DFT results

1. FePd6Au in P4/mmm: MACE-MPA-0 (machine-learned potential) G_Hill 56.39 GPa, Hill Young's modulus EH 151.0 GPa, C11 198.0 GPa, C12 140.8 GPa, C13 133.4 GPa, C33 197.5 GPa
2. rock-salt LiCl in Fm-3m, +2% uniaxial strain along [111], other dimensions held: BLYP lowest zone-centre optic mode frequency (negative when imaginary) 96.54 cm-1
3. hexagonal PdSb in P6₃/mmc, No. 194, initial structure: wurtzite: SCAN (remark: doubtful) mean carrier speed at the Fermi energy 6.720 10⁵ m/s
4. HfTiO4 in P-4m2: PBEsol (remark: doubtful) hole effective mass mh* harmonically averaged over directions 1.143 m0
5. rhombohedral ordered Al₁.₅Ga₀.₅O₃ in R3̄, No. 148, under biaxial strain of +2% in the (0001) plane: PBE+D3(BJ) calculated energy band gap 4.4 eV [observed: Al1.5Ga0.5O3 (alloy, R-3c): band gap = 7.88 eV (film, XPS energy-loss onset)]
6. cubic Hg₂O in Pn3̄m, No. 224: LDA atomic volume 21 Å³/atom
7. cubic MnCo₂Ge in Fm3̄m, No. 225: PBEsol net spin moment 1.3 μB/atom [observed: saturation moment per atom = 1.246 μB (L21 Heusler, 5 K, SQUID magnetometry)]
8. orthorhombic TaMo₂ReS₈ in Pmm2, No. 25, under biaxial strain of -1.5% in the (010) plane: r2SCAN+D3(BJ) atomic volume 18 Å³/atom
9. rhombohedral ordered Ge₀.₅Sn₀.₅MoTe₃ in R3, No. 146, under biaxial strain of -0.5% in the (0001) plane: rev-vdW-DF2 lattice parameter a 7.193 Å, cell parameter along the c axis 19.36 Å, D_calc 6.599 g/cm^3, average nearest-neighbour interatomic distance 2.763 Å, minimum first-shell distance around Sn 3.025 Å, distance from Sn to its farthest first-shell neighbor 3.747 Å
10. VHfZrNbO8 in I-4, at 4.5 GPa: r2SCAN maximum spin magnetic moment on a single atom 1.487 μ_B
11. O3-type NaRuO₂: PET-OMat-S+D3(BJ) (machine-learned potential) lowest zone-centre optic mode frequency (negative when imaginary) 180.7 cm-1
12. cubic BaTaO₃ in Pm3̄m, No. 221, under biaxial strain of +3% in the (111) plane: PBE lowest zone-centre optic mode frequency (negative when imaginary) 93.38 cm-1
13. hexagonal perovskite RbNiCl₃, under biaxial strain of -1% in the (0001) plane: PBEsol net spin moment 0.4 μB/atom
14. Sn3As2 in Pn-3m: PBEsol (remark: doubtful: the k-mesh, or the interpolation on it, may be too coarse) density of states within about 0.2 eV of the Fermi energy 0.275 states/eV per atom
15. Bi₅SbS₉, two-dimensional structure, under an in-plane biaxial strain of +3%: HSE03 calculated minimum direct band gap 1.275 eV
16. K2Li3GaO4 in P21/c, +1.6% biaxial strain in the (001) plane: RPBE calculated minimum direct band gap 3.517 eV
17. trigonal ordered Hg₀.₂₅Mg₀.₇₅S₀.₅Se₀.₅ in P3m1, No. 156: LDA atomic volume 25 Å³/atom
18. hexagonal MnZn₃ in P6₃/mmc, No. 194: LDA calculated energy band gap 0.0 eV
19. tetragonal NbW in I4₁/amd, No. 141: PBE lattice parameter a 6.468 Å, cell parameter along the c axis 6.474 Å, D_calc 13.57 g/cm^3, average nearest-neighbour interatomic distance 2.802 Å, minimum first-shell distance around Nb 2.802 Å, distance from Nb to its farthest first-shell neighbor 2.802 Å
20. orthorhombic KLaTi₂O₆ in Amm2, No. 38: LDA (remark: doubtful) isotropic aggregate VS 4.671 km/s, Debye temperature from elastic constants 685.3 K
21. trigonal Li₂CuClBr₂ in P3m1, No. 156: PET-OMAD-S (machine-learned potential) (remark: without LO-TO splitting) ω_max(Γ) 367 cm-1
22. beta1-NiZn, uniaxially strained by +0.5% along [110]: PBE calculated energy band gap 0.0 eV
23. B1 KCl: MACE-MPA-0 (machine-learned potential) atomic volume 33 Å³/atom [observed: volume = 30.94 Å³/atom (diffraction)]
24. Ta2WCN2 in Amm2, +2.4% biaxial strain in the (100) plane, other dimensions held: PBE density of states within about 0.2 eV of the Fermi energy 0.060 states/eV per atom, strain energy per atom 31.11 meV/atom, mean biaxial stress (tension positive) 18.16 GPa
25. cubic perovskite CaSnO₃ in Pm3̄m, No. 221: PBE D_calc 5.122 g/cm^3, average nearest-neighbour interatomic distance 2.199 Å, lattice parameter a 4.062 Å, ⟨d⟩ from the Sn site to its 6 NNs 2.031 Å [observed: a = 3.945 Å (diffraction); CaSnO3 (perovskite type, Pnma): density = 5.572 g/cm³ (X-ray cell volume)]
26. cubic Pd₂ZnBi in Fm3̄m, No. 225, fixed Pd₂AgBi cell: PBEsol C44 3.07 GPa, Poisson's ratio (Voigt–Reuss–Hill average) 0.476, speed of sound (longitudinal, polycrystalline) 3.196 km/s
27. orthorhombic RbRu₂Ge₂ in Fddd, No. 70, under biaxial strain of +1% in the (100) plane: PET-MAD-S 1.6 (machine-learned potential) atomic volume 22 Å³/atom
28. In2GaAlSb4 in Pmm2, -1.5% uniaxial strain along [010]: PET-MAD-S 1.6 (machine-learned potential) strain energy per atom 1.411 meV/atom, longitudinal stress in uniaxial tension (+) or compression (−) -0.928 GPa
29. rhombohedral MgMnO₂ in R3̄m, No. 166: SCAN (remark: not the ground state) calculated energy band gap 1.4 eV
30. orthorhombic ordered Ta₀.₅Nb₀.₅P in Imm2, No. 44, uniaxially strained by -0.5% along [100]: PBE atomic volume 16 Å³/atom
31. monoclinic AuGaSSe in Cm, No. 8, under biaxial strain of -1% in the (001) plane: PBE+D3(BJ) (remark: doubtful) density of states within about 0.2 eV of the Fermi energy 0.213 states/eV per atom
32. tetragonal TaSi₃Ge₄ in P4̄m2, No. 115: MACE-MPA-0 (machine-learned potential) lowest zone-centre optic mode frequency (negative when imaginary) 45.16 cm-1